Q: What does HSE06 hybrid DFT give for the neutral point defect V(Mg) in monoclinic Ir1 Li2 Mg1 O4 [No. 10] (supercell size: 32 atoms)?
A: The total spin moment m_s of the cell is 5.998 Bohr magnetons and the maximum local spin moment is 0.890 Bohr magnetons.

Task: estimate the DFT (PBEsol) result for tetragonal O4 W1 Zr1(110) [No. 141] (7.0 Å thick layer).
Answer: work function 3.3 eV

Q: What does DFT-LDA give for CaIrIn4 [Pmma]?
A: The formation energy from the elements is -0.4 eV/atom.

Task: estimate the PET-MAD-S 1.6 (machine-learned potential) result for monoclinic Ag2 Na1 S6 Tl3 [No. 12].
Answer: bulk modulus B 55 GPa

As measured, HfO2 (P21/c) has a volume of 11.53 Å³/atom (diffraction).
Task: estimate the LAK result for tetragonal hafnium dioxide (HfO2) [No. 137].
Answer: cell volume per atom 11 Å³ per atom

Task: estimate the r2SCAN meta-GGA result for the point defect Al(Si) in tetragonal Hf1 Rh4 Si1 Zn2 [No. 123] (1 of 4 replaced).
Answer: substitutional energy -0.7 eV

Q: What does DFT (PBEsol) give for Mg substituting for Al in Ga2AlN2As [Imm2] (1 in 5) (remark: doubtful: this method may have relaxed the cell to another structure than the given one)?
A: The DOS within ~0.4 eV of E_F is 0.119 states/eV per atom.

Task: estimate the r2SCAN meta-GGA result for Zr3Co2RhCu3Si6 [F222].
Answer: formation energy from the elements -0.7 eV/atom